First-principles data

formula; symmetry; system; functional; result; measured
tetragonal RuNi; P4/mmm; -; PBE; "length of lattice vector a 2.595 angstrom; cell parameter along the c axis 3.673 angstrom; ρ 10.72 g/cm^3; mean nearest-neighbour distance 2.595 angstrom; minimum atomic pair distance r_min 2.595 angstrom"; -
monoclinic Ba2Pd7Hg3O14; C2/m; Pt-on-Pd substitution (site 4 of 4), 1/7 substitution; PBE; "length of lattice vector a 10.79 angstrom; lattice parameter b 6.493 angstrom; cell parameter along the c axis 10.94 angstrom; average bond length at the dopant site (4 nearest neighbors) 1.992 angstrom; ΔV/V (per-atom volumes) 0.691 %"; -
monoclinic TiSi2O6; C2; N-on-O substitution (site 3 of 3), 1/24 substitution; PBE; "length of lattice vector a 9.485 angstrom; lattice parameter b 5.062 angstrom; cell parameter along the c axis 5.799 angstrom; average bond length at the dopant site (2 nearest neighbors) 1.799 angstrom; ΔV/V (per-atom volumes) 0.880 %"; -
orthorhombic MoGeSi; Pmn2_1; Al-on-Ge substitution (10-fold site), 25% Al-doped; PBE; "length of lattice vector a 3.376 angstrom; lattice parameter b 6.252 angstrom; cell parameter along the c axis 8.596 angstrom; average bond length at the dopant site (10 nearest neighbors) 2.749 angstrom; ΔV/V (per-atom volumes) -0.119 %"; -
trigonal TaNbSSe3; P3m1; Sb-on-Ta substitution, 1/4 substitution; PBE+D3(BJ); "length of lattice vector a 3.453 angstrom; cell parameter along the c axis 12.15 angstrom; average bond length at the dopant site (6 nearest neighbors) 2.759 angstrom; ΔV/V (per-atom volumes) 3.964 %"; -
tetragonal perovskite barium titanate; -; -; PBEsol; "length of lattice vector a 3.967 angstrom; cell parameter along the c axis 4.070 angstrom; ρ 6.045 g/cm^3; mean nearest-neighbour distance 2.089 angstrom; average bond length from Ba to its 8 closest atoms 2.798 angstrom"; a = 3.99 Å, density 6.02 g/cm³ (300 K)
marcasite-type FeSe2; Pnnm; -; r²SCAN; "length of lattice vector a 4.782 angstrom; lattice parameter b 5.759 angstrom; cell parameter along the c axis 3.583 angstrom"; a = 4.789, b = 5.777, c = 3.579 Å (148 K, diffraction, on the paper's own axes)
trigonal S (sulfur); P3_121; substitutional Se dopant, 1/27 substitution; PBE; "length of lattice vector a 5.144 angstrom; cell parameter along the c axis 4.428 angstrom; average bond length at the dopant site (2 nearest neighbors) 2.231 angstrom; ΔV/V (per-atom volumes) -0.048 %"; -
orthorhombic PbSiGe2; Pmn2_1; -; r²SCAN; "length of lattice vector a 4.147 angstrom; lattice parameter b 8.420 angstrom; cell parameter along the c axis 5.951 angstrom"; -
Ga2S2Te; I41md; Cd substituting for Ga, 1 in 12; PBEsol; "length of lattice vector a 7.095 angstrom; cell parameter along the c axis 10.28 angstrom; average bond length at the dopant site (4 nearest neighbors) 2.593 angstrom; ΔV/V (per-atom volumes) 1.436 %"; -
hexagonal Ti3Co3GeSi2; P-62m; Sb-on-Si substitution, 16.7% Sb-doped; r²SCAN; "length of lattice vector a 6.068 angstrom; cell parameter along the c axis 3.771 angstrom; average bond length at the dopant site (9 nearest neighbors) 2.650 angstrom; ΔV/V (per-atom volumes) 2.703 %"; -
trigonal InGe2BiSe5; P3m1; Sb-on-Ge substitution (site 2 of 2), 12.5% Sb-doped; rev-vdW-DF2; "length of lattice vector a 4.025 angstrom; cell parameter along the c axis 16.46 angstrom; average bond length at the dopant site (3 nearest neighbors) 2.737 angstrom; ΔV/V (per-atom volumes) 0.706 %"; -
trigonal Al3P2As; P3m1; -; PBE; "length of lattice vector a 3.946 angstrom; cell parameter along the c axis 9.667 angstrom"; -
tetragonal IrPdGe; P4/nmm; Ga-on-Ge substitution, 1/8 substitution; r²SCAN; "length of lattice vector a 3.899 angstrom; cell parameter along the c axis 6.231 angstrom; average bond length at the dopant site (5 nearest neighbors) 2.504 angstrom; ΔV/V (per-atom volumes) 0.002 %"; -
ScLuO3; C2/m; -; PBE; "length of lattice vector a 12.82 angstrom; lattice parameter b 3.274 angstrom; cell parameter along the c axis 6.387 angstrom; ρ 7.258 g/cm^3; mean nearest-neighbour distance 2.128 angstrom; conventional unit cell angle β 113.8 degrees"; -
Sr2HfRuO6; C2/m; Ag substituting for Sr, 1 in 8; PBE; "length of lattice vector a 9.845 angstrom; lattice parameter b 5.694 angstrom; cell parameter along the c axis 5.722 angstrom; average bond length at the dopant site (12 nearest neighbors) 2.908 angstrom; ΔV/V (per-atom volumes) -0.696 %"; -
tetragonal BaSrHfZrO6; P4/mmm; La-on-Zr substitution, 1/4 substitution; PBEsol; "length of lattice vector a 4.173 angstrom; cell parameter along the c axis 16.93 angstrom; average bond length at the dopant site (6 nearest neighbors) 2.256 angstrom; ΔV/V (per-atom volumes) 3.656 %"; -
Mo (molybdenum); -; substitutional Hf dopant, 1/32 substitution; LDA; "length of lattice vector a 3.118 angstrom; average bond length at the dopant site (8 nearest neighbors) 2.744 angstrom; ΔV/V (per-atom volumes) 0.750 %"; -
monoclinic TiNb2TaC4; P2/m; -; r²SCAN; "length of lattice vector a 5.438 angstrom; lattice parameter b 3.141 angstrom; cell parameter along the c axis 5.450 angstrom; conventional unit cell angle β 109.5 degrees"; -
Mg2SnGeO6; R3; Al substituting for Sn, 1 in 4; PBE; "length of lattice vector a 5.138 angstrom; cell parameter along the c axis 14.02 angstrom; average bond length at the dopant site (6 nearest neighbors) 1.956 angstrom; ΔV/V (per-atom volumes) -1.805 %"; -
In3Ga2As2Sb3; Cm; Si substituting for As (next to 3 Ga and 1 In), 1 in 6; PBEsol; "length of lattice vector a 14.53 angstrom; lattice parameter b 4.321 angstrom; cell parameter along the c axis 10.70 angstrom; average bond length at the dopant site (4 nearest neighbors) 2.468 angstrom; ΔV/V (per-atom volumes) -0.670 %"; -
trigonal AlGa2N3; P3m1; -; PBEsol; "length of lattice vector a 3.153 angstrom; cell parameter along the c axis 7.721 angstrom; ρ 5.208 g/cm^3; mean nearest-neighbour distance 1.918 angstrom; average bond length from Ga to its 4 closest atoms 1.942 angstrom"; -
PtNiSi; F-43m; -; PBE; "length of lattice vector a 5.552 angstrom; ρ 10.94 g/cm^3; mean nearest-neighbour distance 2.404 angstrom; minimum atomic pair distance r_min 2.404 angstrom"; -
HfZr4Se10; R-3m; -; PBEsol; "length of lattice vector a 4.950 angstrom; cell parameter along the c axis 44.91 angstrom"; -
CdI2-type hafnium disulfide; -; biaxially strained by -3% in the (0001) plane; PBE+D3(BJ); "length of lattice vector a 3.497 angstrom; cell parameter along the c axis 5.808 angstrom"; unstrained HfS2 (1T layered, P-3m1): a = 3.63, c = 5.86 Å
orthorhombic HfZrTi2N4; Pmmm; Nb-on-Zr substitution, 1/4 substitution; PBEsol; "length of lattice vector a 3.099 angstrom; lattice parameter b 4.368 angstrom; cell parameter along the c axis 6.205 angstrom; average bond length at the dopant site (6 nearest neighbors) 2.193 angstrom; ΔV/V (per-atom volumes) -0.842 %"; -
tetragonal Ti5C2N3; I4/mmm; W-on-Ti substitution (next to 1 C and 5 N), 20% W-doped; PBE; "length of lattice vector a 3.041 angstrom; cell parameter along the c axis 21.50 angstrom; average bond length at the dopant site (6 nearest neighbors) 2.158 angstrom; ΔV/V (per-atom volumes) 1.318 %"; -
triclinic Cu2Al5; P-1; Sn-on-Al substitution (next to 8 Al and 4 Cu), 1/25 substitution; LDA; "length of lattice vector a 2.738 angstrom; lattice parameter b 6.090 angstrom; cell parameter along the c axis 6.554 angstrom; average bond length at the dopant site (12 nearest neighbors) 2.808 angstrom; ΔV/V (per-atom volumes) 1.909 %"; -
tetragonal Cu2GaBSe4; I-4; -; PBEsol; "length of lattice vector a 5.392 angstrom; cell parameter along the c axis 10.45 angstrom"; -
rhombohedral Hf2Ti3CN4; R-3m; vanadium-on-Ti substitution (site 2 of 2), 1/12 substitution; r²SCAN; "length of lattice vector a 3.108 angstrom; cell parameter along the c axis 37.61 angstrom; average bond length at the dopant site (6 nearest neighbors) 2.155 angstrom; ΔV/V (per-atom volumes) -0.421 %"; -
Sr2AuC; -; (001) thin film, approximately 10 Å thick; PBEsol; "length of lattice vector a 4.014 angstrom; lattice parameter b 19.32 angstrom; mean nearest-neighbour distance 2.653 angstrom; separation of the outermost nuclei along the surface normal 7.640 angstrom"; -
tetragonal GeSiO4; I-4; -; PBE; "length of lattice vector a 5.048 angstrom; cell parameter along the c axis 7.503 angstrom"; -